Computed values

formula	symmetry	case	expt.	functional	average volume per atom [A^3/atom]
GeAs2S2Te2	Imm2, orthorhombic	at p = 3 GPa	-	LDA	22
intermetallic Mn2Fe3	Fmmm, orthorhombic	uniaxial strain ∥ [010]: +1.2%	-	MEAM (force field)	12
HfVSi2 (hafnium vanadium silicide)	R-3m, rhombohedral	-	-	PBEsol	15
intermetallic Pt3In3Sn2	Pm, monoclinic	-	-	PBEsol	20
VFeCoGe	F-43m	-	-	PBE	12
Ba2AuSbTe4	Pmmm	-	-	PET-OMAD-S (machine-learned potential)	35
indium(III) fluoride	Pm-3m, cubic	-	InF3 (R-3c): volume 15.19 Å³/atom (diffraction)	vdW-DF2	19
In2SbAs	P-4m2	-1.5% uniaxial strain along [001]	-	PBE	33
zinc(II) oxide	P4_2/mnm, tetragonal	-	ZnO (P63mc): volume 11.90 Å³/atom (293 K, diffraction)	PBE	13
Ga2In2P3Sb	Amm2, orthorhombic	uniaxial strain ∥ [100]: -0.8%	-	MACE-MPA-0 (machine-learned potential)	26
NbWV2O8 (niobium tungsten vanadium oxide)	P2/m, monoclinic	uniaxial strain ∥ [100]: +1%	-	PBE	11
intermetallic NbMo3	Cmmm, orthorhombic	-	-	r2SCAN	16
TaWO4 (tantalum tungsten oxide)	Cmmm, orthorhombic	-	-	LDA	11
SnSiGe2	Pmm2	-	-	PET-MAD-S 1.6 (machine-learned potential)	25
Hg6SeSTe4	C222, orthorhombic	-	-	Stillinger-Weber (force field)	31
NbSiC2	P6_3mc, hexagonal	-	-	PET-OMat-S (machine-learned potential)	12